ε-GaTe (P-6m2), free-standing 2D crystal, 1-layer by HSE06@PBE → computed lowest direct bandgap 2.520 eV [lab value: GaTe (P63/mmc): smallest direct gap 1.45 eV (film, optical transmission)]